{"compound": "InGaO₃", "space_group": "Cmc2₁, orthorhombic", "system": "+1.5% strain along [100], no Poisson relaxation", "method": "MACE-MPA-0+D3(BJ) (machine-learned potential)", "remark": "without LO-TO splitting", "highest phonon wavenumber at q = 0 (without LO–TO splitting) [1/cm]": 658}
{"compound": "Rb₂Li₂Cd₂Se₃S", "space_group": "C2, monoclinic", "method": "DFT (r2SCAN)", "average electron effective mass [m_0]": 0.23}
{"compound": "Ti₃Co₂Ir₃", "space_group": "P-62m, hexagonal", "system": "-3.6% strain along [0001], no Poisson relaxation", "method": "DFT (PBEsol)", "remark": "without LO-TO splitting", "highest phonon wavenumber at q = 0 (without LO–TO splitting) [1/cm]": 294}
{"compound": "CuCd2InSe4", "space_group": "Cm", "system": "-1% biaxial strain in the (010) plane", "method": "hybrid DFT (HSE06)", "calculated E_gap [eV]": 0.76, "experiment": "unstrained CuCd2InSe4 (alloy, F-43m): band gap 1.05 eV"}
{"compound": "La₃Y₂LuSb₃As₃", "space_group": "Cm, monoclinic", "method": "DFT (r2SCAN)", "calculated E_gap [eV]": 0.00}
{"compound": "CaMgAsCl", "space_group": "R-3m", "method": "HSE06+D3", "calculated E_gap [eV]": 2.68}
{"compound": "Zn₃Al₂", "space_group": "I4/mmm, tetragonal", "method": "DFT (r2SCAN)", "N(E) within ~0.2 eV of E_F [states/eV per atom]": 0.262, "orientationally averaged unscreened plasma frequency [eV]": 10.94, "basal-plane Drude plasma energy ħω_p [eV]": 11.20, "ω_p ∥ c [eV]": 10.40, "direction-averaged ρλ [10⁻¹⁶ Ω m²]": 6.642, "in-plane ρλ product [10⁻¹⁶ Ω m²]": 6.378}
{"compound": "Sc₂InY₂N₅", "space_group": "C2/m, monoclinic", "method": "DFT (r2SCAN)", "crystallographic density D_x [g/cm³]": 5.791, "average nearest-neighbor distance ⟨d_NN⟩ [Å]": 2.282, "lattice parameter a [Å]": 11.05, "cell parameter along the b axis [Å]": 3.339, "c [Å]": 8.116, "angle β between the conventional lattice vectors a and c [deg]": 120.0}
{"compound": "TiAu₄", "space_group": "I4/m, tetragonal", "system": "+1.5% strain along [100], no Poisson relaxation", "method": "hybrid DFT (HSE06)", "N(E) within ~0.2 eV of E_F [states/eV per atom]": 0.330, "strain energy per atom [meV per atom]": 2.194, "uniaxial tensile stress (negative in compression) [GPa]": 2.817}
{"compound": "Sc2CdO4", "space_group": "R3m", "method": "DFT (PBEsol)", "average electron effective mass [m_0]": 0.45}
{"compound": "LuScTe₂BrCl", "space_group": "Pmm2, orthorhombic", "method": "HSE06+D3", "average volume per atom [Å³/atom]": 32.0}
{"compound": "BaCa2SeO6", "space_group": "R-3", "method": "DFT (PBEsol)", "mean clamped-ion dielectric constant": 3.897, "isotropically averaged refractive index n(λ → ∞)": 1.974, "birefringence n_∥ − n_⊥ relative to the optic axis": -0.016}
{"compound": "Sr₂Ca₂Pb₂P₂BiSb", "space_group": "Cm, monoclinic", "method": "DFT (PBEsol)", "θ_D^el [K]": 129.3}
{"compound": "InGa₃PAs₃", "space_group": "Pmm2, orthorhombic", "method": "M08-HX", "calculated direct band gap [eV]": 3.710}
{"compound": "Mg2Pb4S3Se3", "space_group": "Cm", "method": "rMGGAC", "calculated E_gap [eV]": 0.97}
{"compound": "Rb₂KInIBr₃", "space_group": "Pm, monoclinic", "method": "hybrid DFT (HSE06)", "E_form [eV atom⁻¹]": -1.57}
{"compound": "stannite Cu₂HgSiTe₄", "space_group": "I-42m, tetragonal", "method": "OFR2", "E_form [eV atom⁻¹]": -0.12}
{"compound": "NbWIrCu", "space_group": "Pmm2, orthorhombic", "method": "DFT (PBEsol)", "average volume per atom [Å³/atom]": 14.6}
{"compound": "AlSnSe₃", "space_group": "P-31m, trigonal", "method": "rVV10", "lowest optical phonon frequency at Γ (imaginary shown as negative) [1/cm]": 26.76}
{"compound": "BeZn₃O₄", "space_group": "P-4m2, tetragonal", "method": "r2SCAN+D3(BJ)", "hole conductivity effective mass (directional harmonic mean) [m_0]": 0.742}
{"compound": "Zr₄GaSi", "space_group": "I422, tetragonal", "method": "hybrid DFT (HSE06)", "calculated E_gap [eV]": 0.00}
{"compound": "Rb₂SeBr₄", "space_group": "I4/mmm, tetragonal", "system": "under biaxial strain of +1% in the (110) plane", "method": "DFT (r2SCAN)", "strain along the (110) plane normal [%]": -0.756}
{"compound": "Ag2SbOF5", "space_group": "Imm2", "method": "DFT (PBEsol)", "average volume per atom [Å³/atom]": 18.9}
{"compound": "LaYMo₂N₆", "space_group": "Amm2, orthorhombic", "system": "under biaxial strain of -0.75% in the (010) plane", "method": "DFT (r2SCAN)", "average volume per atom [Å³/atom]": 14.3}
{"compound": "BTeF", "space_group": "Amm2", "method": "mBJ", "remark": "doubtful", "average electron effective mass [m_0]": 0.70}
{"compound": "La₅YSnSiC₂", "space_group": "Immm, orthorhombic", "method": "WC", "N(E) within ~0.4 eV of E_F [states/eV per atom]": 0.550}
{"compound": "La₂PdSi₃", "space_group": "C2, monoclinic", "method": "MACE-MPA-0 (machine-learned potential)", "average volume per atom [Å³/atom]": 21.9}
{"compound": "NiSnP", "space_group": "F-43m, cubic", "method": "SOGGA11", "remark": "without LO-TO splitting", "highest phonon wavenumber at q = 0 (without LO–TO splitting) [1/cm]": 179}
{"compound": "NSe₂O", "space_group": "P-1, triclinic", "method": "r2SCAN+D3(BJ)", "lattice parameter a [Å]": 4.161, "cell parameter along the b axis [Å]": 7.874, "c [Å]": 10.39, "crystallographic density D_x [g/cm³]": 4.016, "average nearest-neighbor distance ⟨d_NN⟩ [Å]": 1.711, "minimum distance from N to its nearest neighbors [Å]": 1.714}
{"compound": "Li₂BaSrP₂", "space_group": "P-3m1, trigonal", "method": "SevenNet-l3i5 (machine-learned potential)", "polycrystalline shear modulus in the Voigt-Reuss-Hill approximation [GPa]": 26.89, "E_VRH [GPa]": 65.79, "C11 [GPa]": 82.67, "C12 [GPa]": 13.80, "C13 [GPa]": 27.90, "C33 [GPa]": 54.13}
{"compound": "SrPbFeTaO₆", "space_group": "F-43m, cubic", "method": "vdW-DF", "remark": "not the ground state", "magnetic moment per atom [μ_B/atom]": 0.50}
{"compound": "ZrO₂", "space_group": "C2/m, monoclinic", "method": "DFT (r2SCAN)", "lattice parameter a [Å]": 6.146, "cell parameter along the b axis [Å]": 8.927, "c [Å]": 5.739, "crystallographic density D_x [g/cm³]": 4.577, "average nearest-neighbor distance ⟨d_NN⟩ [Å]": 2.062, "angle β between the conventional lattice vectors a and c [deg]": 121.6, "experiment": "ZrO2 (monoclinic, P21/c): density 5.7 g/cm³"}